formula & symmetry & system & functional & remark & result & experiment \\
\hline
Gd2SeO & R-3m & - & PBEsol & - & net magnetic moment μ 0.0 μB per atom & - \\
TaNbP$_2$ & Pmm2 & +2% strain along [010], no Poisson relaxation & PBEsol & - & nearest-neighbor distance averaged over all atoms 2.528 Å; shortest Nb–neighbor distance in the first coordination shell 2.525 Å; largest Nb–ligand distance in the first coordination shell 2.543 Å & - \\
4H-germanium & P6$_3$/mmc & - & PBE & - & cell volume per atom 24 Å³/atom & Ge (Fd-3m): volume = 22.63 Å³/atom (diffraction) \\
Sn$_2$TiTaO$_6$ & Pmm2 & - & r2SCAN+rVV10 & doubtful: a missing or small moment may come from starting with too little spin, or none & N(E) within ~0.2 eV of E$_F$ 0.312 states/eV per atom & - \\
Ni8Ge3Si & Pmm2 & +0.75% uniaxial strain along [010] & r²SCAN & - & cell volume per atom 11 Å³/atom & - \\
Mg$_2$SnSiO$_6$ & Cc & - & MACE-MPA-0 (machine-learned potential) & - & bulk modulus K 83 GPa & - \\
W$_3$MoFe$_8$ & P3m1 & +2% (10$\bar{1}$0) biaxial strain & PBE & doubtful & net magnetic moment μ 0.4 μB per atom & - \\
In3GaSe4 & P3m1 & - & PBEsol+D3 & doubtful: it includes the strain energy of another functional's geometry & E$_f$ -0.5 eV atom⁻¹ & - \\
CoSnH$_3$ & Cmcm & at 4 gigapascals & rVV10 & - & cell volume per atom 10 Å³/atom & - \\
silicon carbide (SiC) & P3m1 & +2.25% [0001]/[1$\bar{1}$00] shear strain & PBEsol & - & total (electronic + ionic) dielectric constant 11 & unstrained SiC (6H, P63mc): static permittivity = 9.7 (298 K) \\
luzonite-type In$_3$GaAs$_4$ & P$\bar{4}$3m & -1.5% uniaxial strain parallel to [110] & PET-OMAD-S (machine-learned potential) & - & cell volume per atom 27 Å³/atom & - \\
TaRuCN & P4/mmm & - & PET-MAD-S 1.6 (machine-learned potential) & - & bulk modulus K 302 GPa & - \\
austenite (iron) & - & - & PBE & not the ground state & nearest-neighbor distance averaged over all atoms 2.462 Å; cell length a 3.482 Å; mean Fe-site bond distance (CN = 12) 2.462 Å & a = 3.65 Å (γ) \\
2H-niobium disulphide & - & at 6 gigapascals & GFN1-xTB (tight binding) & - & softest optical mode frequency at q = 0 (negative if unstable) -44.51 cm^-1 & - \\
Sn$_2$NiB$_2$O$_6$ & P2$_1$/c & - & PBE+U & - & cell length a 5.423 Å; unit-cell edge length b 8.920 Å; cell length c 6.588 Å; β angle of the conventional unit cell 114.4 ° & - \\
Zn$_2$SnGeO$_6$ & R3 & +0.8% (0001) biaxial strain & MACE-MPA-0 (machine-learned potential) & - & cell volume per atom 11 Å³/atom & - \\
tausonite (STO) & - & -1% (001) biaxial strain & PBE & - & softest optical mode frequency at q = 0 (negative if unstable) -163.7 cm^-1; average high-frequency dielectric constant 6.325; long-wavelength refractive index n$_∞$ averaged over polarisation directions 2.515; n$_e$ − n$_o$ -0.019 & unstrained SrTiO3 (Pm-3m): electronic permittivity = 6.1 (from refractive index squared), refractive index = 2.49 (average index); unstrained SrTiO3 (phase not stated): size of the birefringence = 0.001 (single crystal, 99% 18O-substituted, ferroelectric, approximate low-temperature maximum, zero field, rotating analyzer) \\
In$_3$Te$_2$S & P$\bar{3}$m1 & - & r²SCAN & - & cell length a 4.273 Å; cell length c 10.50 Å; mass per unit volume 6.317 g/cc; nearest-neighbor distance averaged over all atoms 2.961 Å & - \\
Fe$_4$Co$_3$Ni & P4/mmm & +3.38% [100]/[001] shear strain & LDA & - & N(E) within ~0.2 eV of E$_F$ 1.064 states/eV per atom; spin polarisation near the Fermi level -72.42 %; maximum site-projected spin moment 2.658 Bohr magnetons & - \\
CuInTe2 & C2/m & +0.5% biaxial strain in the (100) plane & PBE & - & cell volume per atom 25 Å³/atom & unstrained CuInTe2 (I-42d): volume = 29.33 Å³/atom (diffraction) \\
K3Au3Sb2 & R-3m & +0.75% uniaxial strain along [0001] & PBE & without LO-TO splitting & ω$_{max}$(Γ) 179 cm^-1 & - \\
SrZr$_3$O$_6$ & P4/mmm & at the lattice parameters of SrTi$_3$O$_6$ & PBEsol & doubtful & electronic density of states at the Fermi level N(E$_F$) 0.448 states/eV per atom & - \\
fluorite-type nickel disilicide & - & - & rSCAN & - & N(E) within ~0.2 eV of E$_F$ 0.273 states/eV per atom; mean magnitude of the group velocity on the Fermi surface 6.681 10⁵ m/s & - \\
Pb$_4$SSe$_3$ & P$\bar{6}$m2 & - & r²SCAN & - & cell volume per atom 35 Å³/atom & - \\
titania (TiO$_2$) & C222$_1$ & - & PET-OMAD-S (machine-learned potential) & - & softest optical mode frequency at q = 0 (negative if unstable) 16.63 cm^-1 & - \\
MnBi$_2$P$_2$I$_2$ & R$\bar{3}$m & -1.5% (0001) biaxial strain & rev-vdW-DF2 & - & maximum site-projected spin moment 4.028 Bohr magnetons; strain energy 3.464 meV/atom; average in-plane stress (σ$_{xx}$ + σ$_{yy}$)/2 (tensile > 0) -1.282 GPa & - \\
SiSn & R$\bar{3}$m & - & PBEsol & - & E$_f$ 0.2 eV atom⁻¹ & - \\
Hf$_2$ZrTiSi$_4$ & Pm & +4.5% (001) biaxial strain, out-of-plane dimension fixed & LDA & - & N(E) within ~0.2 eV of E$_F$ 0.312 states/eV per atom & - \\
VTe2 & - & sheet & PBE & doubtful & N(E) within ~0.2 eV of E$_F$ 0.607 states/eV per atom; spin polarisation near the Fermi level 7.41 % & - \\
Ag & Fm-3m & +1.2% uniaxial strain along [110] & PBE & - & mass per unit volume 10.01 g/cc; nearest-neighbor distance averaged over all atoms 2.929 Å; shortest Ag–neighbor distance in the first coordination shell 2.929 Å; largest Ag–ligand distance in the first coordination shell 2.968 Å; mean transverse normal strain -0.425 % & unstrained Ag (cubic close-packed, Fm-3m): density = 10.5 g/cm³ \\
zirconium titanate (ZrTiO$_4$) & Pc & - & PBEsol & - & cell volume per atom 11 Å³/atom & - \\
BaSrCd$_4$Si$_4$ & Cm & +1% (001) biaxial strain & PBEsol & - & largest Si–ligand distance in the first coordination shell 2.780 Å; relative change in the (001) interplanar spacing -0.578 % & - \\